GGA-PBEsol gives thortveitite-type In2Ge2O7 [C2/m, monoclinic] an a-axis length of 6.623 angstrom, a length of lattice vector b of 8.906 angstrom, a lattice constant c of 4.983 angstrom, a volumetric mass density of 5.621 g/cm3, a mean nearest-neighbor separation of 1.836 angstrom and an angle β between the conventional lattice vectors a and c of 101.8 °. When it is measured, a = 6.647, b = 8.773, c = 4.918 Å (300 K, X-ray diffraction, on the paper's own axes).
GGA-PBE gives HfZrZn2 [P4mm, tetragonal] an a-axis length of 3.064 angstrom, a lattice constant c of 7.946 angstrom, a volumetric mass density of 8.912 g/cm3, a mean nearest-neighbor separation of 2.825 angstrom and a shortest interatomic distance d_min of 2.673 angstrom.
r²SCAN gives the (100) Cd surface [I4/mmm, tetragonal] (13.4 Å thick) a mean nearest-neighbor separation of 2.917 angstrom, a film thickness t from the outermost nuclear positions of 11.57 angstrom and a shortest interatomic distance d_min of 2.917 angstrom.
r²SCAN predicts that a neutral nitrogen vacancy (VN) (next to 6 Nb) in ZrNb3C2N2 [P3m1, trigonal] (simulation box of 32 atoms) has an average outward movement of the atoms coordinating the defect site of 0.008 angstrom and a largest displacement magnitude among host-lattice atoms of 0.109 angstrom.
PBE+D3(BJ) predicts that the (110) MgLiBi surface [F-43m, cubic] (9.2 Å thick) (remark: doubtful: it includes the strain energy of another functional's geometry) has a surface energy γ of 0.33 J m-2.
GGA-PBEsol gives the (11-20) surface of CsNaF2 [R-3m] (5.7 Å film) a surface energy γ of 0.32 J m-2.
GGA-PBEsol gives the (010) TiSnO4 surface [Cmmm, orthorhombic] (10.1 Å thick) an ionization potential (IP) of 7.18 eV.
MACE-MPA-0+D3(BJ) (machine-learned potential) predicts that zinc incorporated on the antimony sublattice (ZnSb) in BiSbTe3 [R3m, rhombohedral] (sublattice concentration 1/7) has a substitutional energy of 0.12 eV.
GGA-PBE gives gallium incorporated on the zinc sublattice (GaZn) (site 5 of 5) in HgZn5S5Te [P3m1, trigonal] (sublattice concentration 1/15) an a-axis length of 3.983 angstrom, a lattice constant c of 19.96 angstrom, an average distance from the dopant site to its 4 nearest neighbors of 2.535 angstrom and a change in cell volume per atom of 1.354 %.
SevenNet-l3i5 (machine-learned potential) gives the (001) rock salt HfN surface [Fm-3m, cubic] (11.2 Å thick) a surface energy γ of 1.46 J m-2.
GGA-PBEsol gives the (100) SrPd2As2 surface [I4/mmm, tetragonal] (4.4 Å thick) a surface energy γ of 0.81 J m-2.
GGA-PBE gives the (010) MgZn2O3 surface [Imm2, orthorhombic] (9.8 Å thick) a conduction band minimum below the vacuum level of 4.40 eV.